DFT results

MACE-MPA-0 (machine-learned potential) gives TiFe<sub>4</sub>Pd (#216) a K<sub>0</sub> of 161 GPa.

SevenNet-l3i5 (machine-learned potential) gives RuPtP (#216) a K<sub>0</sub> of 231 GPa.

SevenNet-l3i5 (machine-learned potential) predicts that ordered Sr<sub>0.25</sub>Ca<sub>0.75</sub>Ag<sub>2</sub> (#8) has a K<sub>0</sub> of 47 GPa.

PET-OMat-S (machine-learned potential) predicts that HgZnSSe (#186) has a K<sub>0</sub> of 52 GPa.

DFT-PBEsol gives Ti<sub>4</sub>IrPt<sub>3</sub>Ge<sub>4</sub> (#215) a K<sub>0</sub> of 170 GPa.

DFT-PBEsol predicts that Cd<sub>2</sub>Hg<sub>2</sub>STe<sub>3</sub> (#156) has a K<sub>0</sub> of 44 GPa.

PET-OMAD-S (machine-learned potential) gives Ta<sub>3</sub>W<sub>5</sub> (#25) a K<sub>0</sub> of 257 GPa.

DFT-HSE06 predicts that Ta2MoN3 (P-62c) has a K<sub>0</sub> of 329 GPa.

Experiment gives FeSi (Pm-3m) a bulk modulus of 225 GPa (powder, experimental equation of state to 67 GPa). DFT-PBEsol predicts that B2 FeSi has a K<sub>0</sub> of 260 GPa.

DFT-PBEsol predicts that AlGa2N3 (Imm2) has a K<sub>0</sub> of 193 GPa.

DFT-PBEsol gives YScIn<sub>2</sub>N<sub>4</sub> (#99) a K<sub>0</sub> of 178 GPa.

MACE-MPA-0+D3(BJ) (machine-learned potential) predicts that AlAsSe<sub>3</sub> (#12) has a K<sub>0</sub> of 24 GPa.

DFT-PBEsol predicts that MnNi<sub>7</sub> (#225) has a K<sub>0</sub> of 215 GPa.

DFT-PBEsol predicts that TiCo<sub>3</sub>Ga<sub>4</sub> (#123) has a K<sub>0</sub> of 175 GPa.

DFT-PBEsol predicts that RbAg<sub>2</sub>Cl<sub>3</sub> (#71) has a K<sub>0</sub> of 28 GPa.

SevenNet-l3i5 (machine-learned potential) predicts that HfZr<sub>2</sub>VN<sub>4</sub> (#47) has a K<sub>0</sub> of 241 GPa.

DFT-HSE06 gives Rb<sub>2</sub>CsNbO<sub>4</sub> (#121) a K<sub>0</sub> of 27 GPa.

DFT-PBEsol predicts that ordered Ta<sub>0.5</sub>Nb<sub>1.5</sub>Sn (#38) has a K<sub>0</sub> of 169 GPa.

DFT-PBEsol gives RbRhTe<sub>2</sub> (#164) a K<sub>0</sub> of 46 GPa.

PET-OMat-S (machine-learned potential) predicts that Ir<sub>2</sub>CuNiAl<sub>4</sub> (#21) has a K<sub>0</sub> of 178 GPa.

MACE-MPA-0 (machine-learned potential) predicts that SrTiPt<sub>2</sub>Al (#119) has a K<sub>0</sub> of 83 GPa.

PET-MAD-S 1.6 (machine-learned potential) gives BaInN (P4/nmm) a K<sub>0</sub> of 52 GPa.

DFT-PBEsol predicts that CuAl<sub>4</sub> (#166) has a K<sub>0</sub> of 95 GPa.

DFT-PBEsol predicts that BeCdZn<sub>3</sub>Se<sub>5</sub> (#44) has a K<sub>0</sub> of 65 GPa.

DFT-PBEsol gives Mg<sub>4</sub>Al (#71) a K<sub>0</sub> of 44 GPa.

PET-OMAD-S (machine-learned potential) predicts that Hg<sub>2</sub>Zn<sub>2</sub>Se<sub>3</sub>Te (#6) has a K<sub>0</sub> of 52 GPa.

DFT-PBEsol predicts that ZrPtO<sub>4</sub> (#109) has a K<sub>0</sub> of 228 GPa.

DFT-PBEsol gives LiYPtSi (#216) a K<sub>0</sub> of 116 GPa.

DFT-PBEsol predicts that ordered Mg<sub>0.8</sub>Zn<sub>0.2</sub>S (#166) has a K<sub>0</sub> of 82 GPa.

PET-MAD-S 1.6 (machine-learned potential) gives PbCd4S3Se2 (C2/m) a K<sub>0</sub> of 66 GPa.

PET-MAD-S 1.6 (machine-learned potential) gives BaGaPO (P3m1) a K<sub>0</sub> of 68 GPa.

SevenNet-l3i5 (machine-learned potential) predicts that La<sub>2</sub>Cu<sub>3</sub>Si (#25) has a K<sub>0</sub> of 74 GPa.